DFT results

formula & symmetry & system & theory & result & expt. \\
\hline
BiSbSeTe2 & R3m & iodine substituting for tellurium (I(Te)) (next to 3 Bi), under +1.5% of biaxial strain in the (0001) plane, 25% I & PBE+D3(BJ) & a 4.306 Å; unit-cell parameter c 29.40 Å; average bond length at the dopant site (3 nearest neighbors) 3.229 Å; relative variation of the volume per atom 1.290 % & - \\
AlBiInSb & R3m & - & GGA-PBE & a 4.624 Å; unit-cell parameter c 22.61 Å; D_calc 5.623 g/cm³; average nearest-neighbor distance ⟨d_NN⟩ 2.765 Å; shortest nearest-neighbor distance 2.697 Å & - \\
titanium tantalum silicide (TiTaSi4) & C2 & arsenic substituting for silicon (As(Si)) (site 1 of 4), 1 in 20 & r²SCAN & a 3.541 Å; unit cell dimension b 13.88 Å; unit-cell parameter c 3.565 Å; average bond length at the dopant site (8 nearest neighbors) 2.665 Å; relative variation of the volume per atom 1.002 % & - \\
MgZn4O5 & I-4m2 & Al substituting for Zn (site 2 of 2), 25% Al & GGA-PBEsol & a 3.231 Å; unit-cell parameter c 22.82 Å; average bond length at the dopant site (4 nearest neighbors) 1.848 Å; relative variation of the volume per atom 0.597 % & - \\
HO5PZn2 & P-1 & - & GGA-PBEsol & a 5.503 Å; unit cell dimension b 5.673 Å; unit-cell parameter c 6.518 Å & a = 5.554, b = 5.699, c = 6.473 Å (powder X-ray diffraction, on the paper's own axes) \\
hafnium titanate & I-4m2 & zirconium substituting for hafnium (Zr(Hf)), 1 in 5 & GGA-PBEsol & a 3.880 Å; unit-cell parameter c 10.05 Å; average bond length at the dopant site (6 nearest neighbors) 2.072 Å; relative variation of the volume per atom 0.342 % & - \\
PTO & Cmm2 & under -0.5% of biaxial strain in the (110) plane & GGA-PBEsol & a 5.453 Å; unit cell dimension b 5.495 Å; unit-cell parameter c 4.172 Å & - \\
calcite-type gallium borate & - & tin substituting for gallium (Sn(Ga)), 1 in 8 & r²SCAN & a 4.617 Å; unit-cell parameter c 14.51 Å; average bond length at the dopant site (6 nearest neighbors) 2.196 Å; relative variation of the volume per atom 4.211 % & - \\
AsPSiZn & R3m & - & GGA-PBE & a 3.898 Å; unit-cell parameter c 19.38 Å; D_calc 3.895 g/cm³; average nearest-neighbor distance ⟨d_NN⟩ 2.362 Å; shortest nearest-neighbor distance 2.326 Å & - \\
Cu3Au-type Ir3Zr & - & - & GGA-PBE & a 3.977 Å; D_calc 17.64 g/cm³; average nearest-neighbor distance ⟨d_NN⟩ 2.812 Å; shortest nearest-neighbor distance 2.812 Å & a = 3.94 Å (diffraction) \\
GePd4Si3 & R3 & arsenic substituting for germanium (As(Ge)), 1 in 4 & GGA-PBE & a 6.863 Å; unit-cell parameter c 8.836 Å; average bond length at the dopant site (13 nearest neighbors) 2.867 Å; relative variation of the volume per atom 0.303 % & - \\
germanium monosulfide & R3m & - & GGA-PBEsol & a 3.760 Å; unit-cell parameter c 9.408 Å & - \\
yttrium scandium tantalum oxide (YScTa2O8) & P2 & hafnium substituting for scandium (Hf(Sc)), 1 in 4 & r²SCAN & a 4.979 Å; unit cell dimension b 5.656 Å; unit-cell parameter c 5.191 Å; average bond length at the dopant site (6 nearest neighbors) 2.117 Å; relative variation of the volume per atom -0.159 % & - \\
platinum palladium telluride (PtPdTe4) & P-3m1 & sulfur substituting for tellurium (S(Te)) (next to 3 Pt), 1 in 16 & GGA-PBEsol & a 4.008 Å; unit-cell parameter c 10.24 Å; average bond length at the dopant site (3 nearest neighbors) 2.480 Å; relative variation of the volume per atom -1.491 % & - \\
Cd2SeTe & P2 & - & r²SCAN & a 6.345 Å; unit cell dimension b 6.348 Å; unit-cell parameter c 10.03 Å & - \\
Au-In compound Au3In & - & slab cut parallel to the (100) plane, about 7 Å thick & GGA-PBEsol & a 5.138 Å; unit cell dimension b 5.903 Å; average nearest-neighbor distance ⟨d_NN⟩ 2.905 Å; z_max − z_min of the atomic positions 5.061 Å & - \\
Sn3SSe5 & - & P substituting for Se (site 4 of 5) in a sheet, 1 in 15 & r²SCAN & a 3.785 Å; unit cell dimension b 19.69 Å; z_max − z_min of the atomic positions 3.292 Å; average bond length at the dopant site (3 nearest neighbors) 2.622 Å; per-atom area change ΔA/A_0 -1.074 % & - \\
iridium cobalt silicide (IrCo3Si4) & R3 & gold substituting for iridium (Au(Ir)), 1 in 4 & r²SCAN & a 6.353 Å; unit-cell parameter c 7.847 Å; average bond length at the dopant site (13 nearest neighbors) 2.633 Å; relative variation of the volume per atom 1.101 % & - \\
C2SiTa & R3m & antimony substituting for silicon (Sb(Si)), 1 in 16 & GGA-PBEsol & a 3.198 Å; unit-cell parameter c 16.66 Å; average bond length at the dopant site (4 nearest neighbors) 2.162 Å; relative variation of the volume per atom 1.226 % & - \\
Ga2AlP3 & P3m1 & Si substituting for Ga (site 2 of 2), 12.5% Si & GGA-PBEsol & a 3.857 Å; unit-cell parameter c 9.340 Å; average bond length at the dopant site (4 nearest neighbors) 2.288 Å; relative variation of the volume per atom -0.767 % & - \\
C4MoSi3 & P3m1 & - & GGA-PBE & a 3.105 Å; unit-cell parameter c 10.63 Å; D_calc 4.271 g/cm³; average nearest-neighbor distance ⟨d_NN⟩ 1.911 Å; shortest nearest-neighbor distance 1.890 Å & - \\
Pt-Sn compound Pt2Sn3 & P63/mmc & - & GGA-PBEsol & a 4.357 Å; unit-cell parameter c 13.00 Å; D_calc 11.60 g/cm³; average nearest-neighbor distance ⟨d_NN⟩ 2.723 Å; shortest nearest-neighbor distance 2.686 Å & a = 4.334, c = 12.96 Å (hexagonal, X-ray diffraction) \\
Al8Se7S & Pm & Sb substituting for Se (site 5 of 7), 1 in 14 & r2SCAN+D3(BJ) & a 6.480 Å; unit cell dimension b 3.742 Å; unit-cell parameter c 16.45 Å; average bond length at the dopant site (3 nearest neighbors) 2.624 Å; relative variation of the volume per atom 0.973 % & - \\
InGa2N3 & P3m1 & Mg substituting for In (site 1 of 2), 1 in 6 & LDA & a 3.238 Å; unit-cell parameter c 16.09 Å; average bond length at the dopant site (4 nearest neighbors) 2.006 Å; relative variation of the volume per atom -1.311 % & - \\
LaNbN2Cl2 & R3m & - & PBE+D3(BJ) & a 3.769 Å; unit-cell parameter c 27.56 Å; D_calc 4.859 g/cm³; average nearest-neighbor distance ⟨d_NN⟩ 2.320 Å; average spacing between adjacent layers 9.186 Å & - \\
Y2Sc2InN5 & C2/m & - & GGA-PBEsol & a 10.99 Å; unit cell dimension b 3.318 Å; unit-cell parameter c 8.052 Å & - \\
tantalum tetratelluride & P4/mcc & - & GGA-PBE & a 6.614 Å; unit-cell parameter c 6.911 Å; D_calc 7.595 g/cm³; average nearest-neighbor distance ⟨d_NN⟩ 2.894 Å; shortest nearest-neighbor distance 2.894 Å & a = 6.51, c = 6.81 Å (powder X-ray diffraction) \\
Al4As7Ga4Sb & Pm & tin substituting for aluminum (Sn(Al)) (site 3 of 4), 1 in 8 & GGA-PBEsol & a 7.061 Å; unit cell dimension b 4.095 Å; unit-cell parameter c 13.47 Å; average bond length at the dopant site (4 nearest neighbors) 2.643 Å; relative variation of the volume per atom 2.037 % & - \\
Ge3Si5 & C2/c & - & GGA-PBE & a 7.886 Å; unit cell dimension b 11.15 Å; unit-cell parameter c 8.818 Å & - \\
hafnium zirconium selenide (Hf2ZrSe6) & P-3m1 & scandium substituting for zirconium (Sc(Zr)), 1 in 4 & PBE+D3(BJ) & a 3.726 Å; unit-cell parameter c 17.96 Å; average bond length at the dopant site (6 nearest neighbors) 2.676 Å; relative variation of the volume per atom -1.191 % & - \\
indium aluminum arsenide (InAl5As6) & Cm & zinc substituting for aluminum (Zn(Al)) (site 1 of 5), 10% Zn & GGA-PBEsol & a 15.12 Å; unit cell dimension b 4.012 Å; unit-cell parameter c 9.709 Å; average bond length at the dopant site (4 nearest neighbors) 2.448 Å; relative variation of the volume per atom -0.437 % & - \\
Mn2SeTe & Cm & - & GGA-PBE & a 7.300 Å; unit cell dimension b 4.284 Å; unit-cell parameter c 6.996 Å & - \\